At the DFT (r2SCAN) level, CsLiTeBrCl5 in P1 shows a ρ of 2.828 g/cm³, a mean NN distance of 2.664 Å, an a-axis lattice constant of 6.570 Å, a unit-cell edge length b of 6.756 Å, a cell length c of 7.928 Å and an average distance d_avg from Cl to the 2 nearest atoms of 2.558 Å. According to DFT-PBEsol, Ag3Tl2BiO6 in C2/m has a cell volume per atom of 16.8 A^3/atom. At the DFT (LDA) level, LaTaSbO in P4/nmm shows a cell volume per atom of 20.3 A^3/atom. Experiment gives InN (F-43m) a highest zone-centre phonon of 457 cm⁻¹ (film, Raman scattering). At the vdW-DF3-opt1 level, InN (sheared by +1.5% between the [1-100] and [0001] axes) (remark: without LO-TO splitting) shows a highest-frequency Γ mode without LO–TO splitting of 561 1/cm. According to hybrid DFT (HSE06), Au2SiSe3 in Imm2 has an E_form of -0.12 eV per atom. At the DFT (r2SCAN) level, SrPtP2 in P2/m (on the lattice of SrPtAs2) shows a lowest zone-center optical phonon frequency (negative if imaginary) of 78.19 1/cm. According to DFT-PBEsol, CsRb2BiF6 in R3 has a lowest zone-center optical phonon frequency (negative if imaginary) of 59.46 1/cm, an average electronic part of the relative permittivity of 2.300, a zero-frequency electronic refractive index (directional average) of 1.517 and a Δn (ne − no) of -0.013. According to DFT (r2SCAN), Rh3Zn5 in Cmmm has a cell volume per atom of 13.4 A^3/atom. According to DFT (r2SCAN), In2AlP2Bi in P-3m1 has a ρ of 6.540 g/cm³, a mean NN distance of 2.736 Å, an a-axis lattice constant of 3.797 Å, a cell length c of 10.73 Å and a ⟨dNN⟩ (Bi site, 6-fold coordination) of 3.260 Å. According to DFT-PBEsol, KRbCa2AsSb in P4mm has a calculated direct band gap of 1.438 eV. At the hybrid DFT (HSE06) level, VWAuPt in Pmmm (on the lattice of VWRhPt) shows a lowest zone-center optical phonon frequency (negative if imaginary) of 81.42 1/cm. At the DFT-PBEsol level, MgCdZnTe3 in Imm2 shows a shear sound speed (polycrystalline) of 1.730 km/s and a Debye temperature from elastic constants of 182.6 K. At the hybrid DFT (HSE06) level, Cr3Si-type Ta3Pt shows a cell volume per atom of 17.2 A^3/atom. At the rMS-RPBEl level, Sr2Pd in I4/mmm (remark: doubtful) shows a D(E) averaged from about 0.2 eV below to about 0.2 eV above EF of 0.621 states/eV per atom and a Fermi velocity averaged over the Fermi surface of 4.365 10⁵ m/s. In the lab, unstrained LuVO4 (I41/amd) shows a volume of 12.80 Å³/atom (298 K, diffraction). At the DFT (r2SCAN) level, zircon-type LuVO4 in I4_1/amd (under biaxial strain of +1.6% in the (001) plane) shows a cell volume per atom of 13.0 A^3/atom. According to DFT (LDA), 2H-SnS2 (sheared by +0.75% between the [0001] and [11-20] axes) (remark: doubtful: it relaxed to a cell whose proportions differ from the given one's by over 8%) has an E_strain of 0.066 meV per atom and a shear stress component of 0.126 GPa. According to rVV10, ordered Ti0.5Zr0.5Se1.5Te0.5 in P3m1 has a bulk modulus of 34 GPa. According to DFT-PBEsol, CaLuLiS3 in C2/m has an electron effective mass m* of 0.36 m_0. According to N12-SX, SrMoF6 in P312 ((11-20) biaxial strain, ε∥ = +1.6%, ε⊥ = 0) has a calculated E_gap of 2.28 eV. At the DFT-PBEsol level, CaCdRuZn3 in R3m shows a D(E) averaged from about 0.4 eV below to about 0.4 eV above EF of 0.384 states/eV per atom and a Γ-point frequency of the computational cell's topmost phonon branch of 266.5 1/cm. At the DFT-PBEsol level, Cd2MgZn3Te6 in P1 shows an isotropic aggregate VP of 3.525 km/s, a shear sound speed (polycrystalline) of 1.795 km/s and a Debye temperature from elastic constants of 191.1 K. According to DFT (r2SCAN), Ti7MnGe4 in C2/m ((001) biaxial strain, ε∥ = +1.6%, ε⊥ = 0) has a D(E) averaged from about 0.4 eV below to about 0.4 eV above EF of 0.719 states/eV per atom, an E_strain of 9.168 meV per atom and a mean in-plane normal stress in the tension-positive convention of 5.632 GPa. At the TM level, HfNiZn2 in F-43m (fixed HfPdZn2 cell) shows a net spin moment of 0.00 Bohr magnetons per atom. According to GFN1-xTB (tight binding), Ti6SeO5 in P-62m (under biaxial strain of +2% in the (10-10) plane) (remark: without LO-TO splitting) has a highest-frequency Γ mode without LO–TO splitting of 359 1/cm.